Computed values

crystal & symmetry & experimental value & theory & result \\
\hline
barium ozonide (BaO$_{6}$) & C2/c & - & PBEsol & lattice constant a 7.750 Å; lattice constant b 6.430 Å; density 3.761 g/cm³; mean distance to the nearest neighbour 1.514 Å; β of the conventional cell 100.7 ° \\
C18H10Cl2 & P-1 & a = 3.861, b = 8.664, c = 19.686 Å (single crystal, 293 K, single-crystal X-ray diffraction, on the paper's own axes) & HSE06+D3 & lattice constant a 3.895 Å; lattice constant b 8.582 Å; lattice constant c 19.56 Å; density 1.534 g/cm³; mean distance to the nearest neighbour 1.207 Å; shortest distance from Cl to its first shell of neighbours 1.717 Å \\